Computed values

| Crystal | Space group | Case | Method | Remark | Calculated smallest direct gap [eV] | expt. |
|---|---|---|---|---|---|---|
| CuIn4AlTe8 | P-42m | - | TASK | - | 1.151 | - |
| Y2AgP2O | C2/m | - | HSE03 | - | 0.309 | - |
| monoclinic Cu2GeS3 | - | ε_biax = +0.75% in the (001) plane | DFT (PBEsol) | doubtful: the gap is so narrow that the bands may be crossed or inverted | 0.099 | unstrained Cu2GeS3 (Cc): band gap 1.65 eV (powder, 295 K, quantum-efficiency edge) |
| ZrS2 | R-3m | ε_biax = -2% in the (0001) plane | HSE06+D3(BJ) | - | 2.526 | - |
| Sc2O2Se | P-3m1 | [0001] axis strained by -3%, remaining dimensions unchanged | rVV10 | - | 2.118 | - |
| AgCu2PS4 | Pmn21 | ε_biax = +0.8% in the (001) plane | PBEsol+D3 | - | 1.544 | - |
| K2ScInI4Br2 | P-1 | - | DFT-LDA | - | 1.648 | - |
| Cs2H2FBr3 | Fmm2 | on the lattice of Cs2H2FCl3 | ωB97X | - | 9.303 | - |